TaVP2 (space group Imm2) / MACE-MPA-0 (machine-learned potential) / formation energy: -0.83 eV per atom
aluminum nitride (space group F-43m), under 3 GPa / WC / volume: 10.3 Å³ per atom; vs observed: AlN (P63mc) at ambient pressure: volume = 10.43 Å³/atom (diffraction)
P, sheet, +0.8% biaxial strain in its plane / DFT (PBE) / ionization energy: 5.06 eV
InAlTe3 (space group R-3) / DFT (PBEsol) / density: 6.017 g/cm³ / mean distance to the nearest neighbour: 2.788 Å / lattice constant a: 7.177 Å / lattice constant c: 19.47 Å / mean distance from the Te site to its 4 nearest neighbours: 2.881 Å
In6As5Sb (space group P3m1) / PET-OMat-S (machine-learned potential) / shear modulus (Hill average): 23.41 GPa / Young's modulus (Hill average): 60.05 GPa / elastic constant C11: 81.15 GPa / elastic constant C12: 30.76 GPa / elastic constant C13: 25.55 GPa / elastic constant C33: 88.18 GPa
GaAlAsSb (space group R3m), +1% strain applied along the [0001] axis / DFT (PBEsol) / lowest optical phonon at the zone centre (negative if imaginary): 54.23 cm⁻¹
Ga3AsSb2 (space group Imm2), +1% strain applied along the [010] axis / BLYP / volume: 30.3 Å³ per atom
W2C (space group Pbcn) / PET-OMAD-S (machine-learned potential) / bulk modulus: 329 GPa
Pt3Ni4 (space group C2/m), spin polarisation off / DFT (PBE) / energy relative to the ferromagnetic start: 56.33 meV per Ni atom
YSc4GaN6 (space group P4mm), under 9 GPa / hybrid DFT (HSE06) / calculated band gap: 0.90 eV
InAlO3 (space group R32) / DFT-LDA / electron effective mass: 0.28 electron masses
Pb3SiGe4 (space group P3m1) / DFT (PBE) / density of states within about 0.2 eV of the Fermi level: 0.122 states/eV per atom